1. trigonal ordered Mg$_{0.5}$Zn$_{0.5}$O [P3m1]: SevenNet-0 (machine-learned potential) E − E(Cm) -1.37 meV per atom
2. rhombohedral CsMnCl$_3$ [R-3m]: DFT-LDA (remark: not the ground state) ΔE$_f$ -1.7 eV/atom; vs experiment: formation enthalpy -228.8 kcal/mol (CsMnCl3-I, rhombohedral, 298 K, solution calorimetry)
3. tetragonal NbP [I4$_1$md]: DFT (PBEsol) cell volume per atom 16 Å^3/atom
4. cubic Na3SbSe4 [I-43m], +2.4% biaxial strain in the (001) plane, other dimensions held: DFT (PBE) strain energy per atom 3.172 meV per atom, average of the two in-plane principal stresses (tension taken as positive) 0.939 GPa
5. NbZr3O8 [P-4m2], at 1.5 GPa: DFT (PBEsol) lattice parameter along the a axis 3.566 Å, cell length c 10.20 Å, ρ$_{calc}$ 6.334 g/cc, mean distance to the closest neighbouring atom 2.067 Å, minimum distance from O to its nearest neighbors 2.044 Å, largest O–ligand distance in the first coordination shell 2.583 Å
6. L10 CoPt [P4/mmm]: WC DOS within ~0.2 eV of E$_F$ 1.155 states/eV per atom, average v$_F$ 3.759 10⁵ m/s, spin polarization near the Fermi level -64.18 %, highest spin moment of any atom 1.891 μB; vs experiment: ordered moment 1.7 μB (for Co, on a powder)
7. rhombohedral ZnSiN$_2$ [R3m]: DFT (PBE) cell volume per atom 11 Å^3/atom
8. La2PdCuSi4 [Amm2]: PET-OMat-S (machine-learned potential) ΔE$_f$ -0.6 eV/atom
9. monoclinic IrNi$_3$GeSi$_3$ [Pm], biaxially strained by -0.75% in the (001) plane: PET-MAD-S 1.6 (machine-learned potential) strain energy per atom 1.225 meV per atom, average of the two in-plane principal stresses (tension taken as positive) -2.055 GPa
10. monoclinic ordered Ge$_{0.75}$Si$_{0.25}$ [C2/m]: GFN1-xTB (tight binding) lowest zone-center optical phonon frequency (negative if imaginary) 54.13 1/cm
11. tetragonal ordered W$_{0.75}$Mo$_{0.25}$O$_3$ [P4/mmm], biaxially strained by -1% in the (001) plane: DFT (PBE) calculated minimum direct energy gap 0.231 eV
12. trigonal ordered WSe$_{0.5}$Te$_{1.5}$ [P3m1]: HSE06@PBE calculated bandgap 1.2 eV
13. monoclinic Pt$_3$CoGeSi$_3$ [Pm]: DFT (r2SCAN) calculated bandgap 0.0 eV
14. monoclinic Ag$_2$Co$_3$TaO$_8$ [C2/m]: PBE+U highest spin moment of any atom 2.960 μB
15. tetragonal Li$_4$NH [I4$_1$/a], biaxially strained by +2% in the (100) plane: MACE-MPA-0 (machine-learned potential) strain energy per atom -0.430 meV per atom, average of the two in-plane principal stresses (tension taken as positive) 1.765 GPa
16. tetragonal Cs$_3$BrI$_2$ [P4/mmm], biaxially strained by +1.5% in the (001) plane: DFT-LDA calculated minimum direct energy gap 3.642 eV
17. fluorite-type NiSi$_2$, biaxially strained by +2.4% in the (001) plane: DFT (PBEsol) DOS within ~0.2 eV of E$_F$ 0.305 states/eV per atom, average v$_F$ 6.781 10⁵ m/s
18. cubic ZnTeO$_4$ [F-43m]: HSE06@PBE calculated minimum direct energy gap 3.595 eV
19. orthorhombic AuIn$_3$PAs$_3$ [Amm2]: DFT (PBE) ρ$_{calc}$ 5.975 g/cc, mean distance to the closest neighbouring atom 2.562 Å, lattice parameter along the a axis 4.259 Å, cell length b 8.512 Å, cell length c 12.22 Å, mean Au-site bond distance (CN = 4) 2.543 Å
20. rhombohedral LiAuTaCl$_6$ [R3], uniaxial strain ε = -2% along [1-100]: rev-vdW-DF2 (remark: doubtful: the average over energy may be far from the value at the Fermi level itself, and can even change the other way) DOS within ~0.2 eV of E$_F$ 0.628 states/eV per atom
21. arsenopyrite (FeAsS), [100], [010] shear strain component = +4.5%: PET-MAD-S 1.6 (machine-learned potential) strain energy per atom 10.78 meV per atom, shear stress 5.403 GPa
22. NiAs-type TiAs: DFT (r2SCAN) cell volume per atom 18 Å^3/atom
23. tetragonal La$_2$CoCuSb$_4$ [P-4m2]: DFT (PBEsol) lattice parameter along the a axis 4.385 Å, cell length c 9.894 Å, ρ$_{calc}$ 7.746 g/cc, mean distance to the closest neighbouring atom 2.870 Å
24. orthorhombic RuAl$_2$ [Fddd]: DFT (r2SCAN) lowest zone-center optical phonon frequency (negative if imaginary) 134.0 1/cm
25. trigonal ScCu$_2$GaO$_4$ [P-3m1], keeping the ScCu$_2$InO$_4$ lattice: GW (G0W0@PBE) calculated minimum direct energy gap 1.770 eV
26. trigonal ordered Cd$_{0.5}$Hg$_{0.5}$S [P3m1], P3m1 site ordering, fraction of unlike pairs = 17%: Stillinger-Weber (force field) E − E(P3m1 order, 33% unlike pairs) 0.002 meV per atom
27. tetragonal GeSc$_2$Se$_2$Te$_2$ [I-4m2], (001) biaxial strain, ε$_∥$ = +1.6%, ε$_⊥$ = 0: DFT (PBEsol) mean distance to the closest neighbouring atom 2.777 Å, minimum distance from Ge to its nearest neighbors 2.842 Å, largest Ge–ligand distance in the first coordination shell 2.891 Å
28. tetragonal NaInTe$_2$ [I4/mcm]: MACE-MPA-0 (machine-learned potential) cell volume per atom 32 Å^3/atom; vs experiment: volume 31.53 Å³/atom (diffraction)
29. orthorhombic TaV$_3$O$_8$ [Amm2], uniaxial strain ε = +1% along [010]: DFT (PBEsol) magnetic moment 0.3 Bohr magnetons per atom
30. LiCuH2 [R-3m], started as C2/m: DFT (PBE) ΔE$_f$ -0.1 eV/atom
31. rhombohedral ordered Cd$_{0.75}$Mg$_{0.25}$Se [R-3m]: DFT (PBEsol) (remark: doubtful) DOS within ~0.2 eV of E$_F$ 0.165 states/eV per atom
32. HfZrO4 [Pmmn], +4.5% shear strain between [100] and [001]: vdW-DF2 (remark: doubtful) orientationally averaged effective hole mass (harmonic average) 1.661 m_e